O1 Zr3 in P-31c, #163; SevenNet-l3i5 (machine-learned potential); average volume per atom 18.1 Å³ per atom [experimental value: O1 Zr3 (R-3c): volume 17.83 Å³/atom (diffraction)]
Hf2 Pt2 S3 Se5 in P3m1, #156; rev-vdW-DF2; average volume per atom 22.3 Å³ per atom
Lu1 Sc1 Si2 in Amm2, #38; PBEsol; average volume per atom 18.5 Å³ per atom
Hf2 S4 Te2 V1 in P3m1, #156; rev-vdW-DF2; average volume per atom 23.0 Å³ per atom
Mo3Sb7 in Im-3m; PBEsol; average volume per atom 21.7 Å³ per atom
Ge3 Ni1 Pt2 Zr3 in P3m1, #156; r2SCAN+SOC; average volume per atom 18.7 Å³ per atom
Br3 Nb1 O1 in Aem2, #39; r2SCAN+D3(BJ); average volume per atom 32.3 Å³ per atom
Ag in Fm-3m, #225; MACE-MPA-0 (machine-learned potential); average volume per atom 18.0 Å³ per atom [experimental value: volume 16.87 Å³/atom (diffraction)]
Ge3 O12 Si1 Zn4 in Cm, #8, under biaxial strain of +1% in the (010) plane; rigid-ion Morse (force field); average volume per atom 13.7 Å³ per atom
C8H5ClN4 in P-1, #2, under 4.5 GPa pressure; rVV10; average volume per atom 9.0 Å³ per atom [experimental value: C8H5ClN4 (P-1) at ambient pressure: volume 11.48 Å³/atom (187 K, diffraction)]
C2H5NO2 in P1, #1, under 4 GPa pressure; r2SCAN+D3(BJ); average volume per atom 6.7 Å³ per atom [experimental value: C2H5NO2 (P1) at ambient pressure: volume 7.68 Å³/atom (100 K, diffraction)]
ThSi2-type YSi2 in I4_1/amd, #141, under biaxial strain of +0.5% in the (110) plane; LDA; average volume per atom 18.5 Å³ per atom [experimental value: unstrained YSi2 (P6/mmm): volume 17.53 Å³/atom (diffraction)]
BaCr2O5 in Pmmn, +3% uniaxial strain along [001]; r2SCAN+rVV10; average volume per atom 13.9 Å³ per atom
Ge2 Mo1 in P6_222, #180, under biaxial strain of +0.75% in the (0001) plane; PET-OMAD-S (machine-learned potential); average volume per atom 14.9 Å³ per atom [experimental value: unstrained Ge2 Mo1 (Pnma): volume 15.65 Å³/atom (diffraction)]
C8H4Cl2N2 in C2/c, #15, under 2 GPa pressure; MACE-MPA-0+D3(BJ) (machine-learned potential) (remark: doubtful: it relaxed to a cell whose proportions differ from the given one's by over 8%); average volume per atom 11.5 Å³ per atom [experimental value: C8H4Cl2N2 (C2/c) at ambient pressure: volume 12.25 Å³/atom (120 K, diffraction)]
Ge2 Ni2 Np1 in I4/mmm, #139; PBEsol; average volume per atom 15.5 Å³ per atom
Pd4Ag3Sn2 in C2/m; PET-OMat-S (machine-learned potential); average volume per atom 17.3 Å³ per atom
Al1 O3 Si1 in P-31m, #162, -2% uniaxial strain parallel to [1-100]; r2SCAN; average volume per atom 10.6 Å³ per atom
C1 N4 Si1 Sr2 in C2/m, #12; MACE-MPA-0 (machine-learned potential); average volume per atom 19.0 Å³ per atom
Ca1 O5 Sr4 in I4/m, #87; r2SCAN; average volume per atom 16.6 Å³ per atom
In1 Ni1 Pt1 Ru1 in F-43m, #216; r2SCAN (remark: doubtful); average volume per atom 15.1 Å³ per atom
InGa2Al3As6 in P3m1, -1.6% uniaxial strain along [11-20]; GFN1-xTB (tight binding); average volume per atom 22.3 Å³ per atom
Cd1 S1 in R3m, #160; Stillinger-Weber (force field); average volume per atom 24.8 Å³ per atom [experimental value: Cd1 S1 (F-43m): volume 24.81 Å³/atom (diffraction)]
Cd4 S3 Te1 in Pm, #6; PET-OMat-S (machine-learned potential); average volume per atom 28.5 Å³ per atom
Mo1 Nb1 Se6 W1 in Cm, #8, under biaxial strain of -3% in the (010) plane; rVV10; average volume per atom 20.7 Å³ per atom
O1 S2 Sc6 Se6 in Imm2, #44; HSE06; average volume per atom 32.1 Å³ per atom
Cu2 Fe2 Pt3 in C2/m, #12; r2SCAN; average volume per atom 13.5 Å³ per atom
Mg1 N2 V1 in R-3m, #166, FM spin arrangement; PBEsol; average volume per atom 9.0 Å³ per atom
Cd2 Mg1 O5 Zn2 in Cc, #9; HSE06; average volume per atom 13.6 Å³ per atom
Ir1 Mo8 Nb4 Rh3 in Cm, #8, under biaxial strain of +1.5% in the (001) plane; r2SCAN; average volume per atom 16.2 Å³ per atom
Ca1 Ir1 O3 in P6_322, #182; LDA; average volume per atom 13.0 Å³ per atom [experimental value: Ca1 Ir1 O3 (Cmcm): volume 11.31 Å³/atom (293 K, diffraction)]
Cu2 H3 O10 S2 Tl1 in C2/m, #12; SevenNet-0 (machine-learned potential); average volume per atom 11.7 Å³ per atom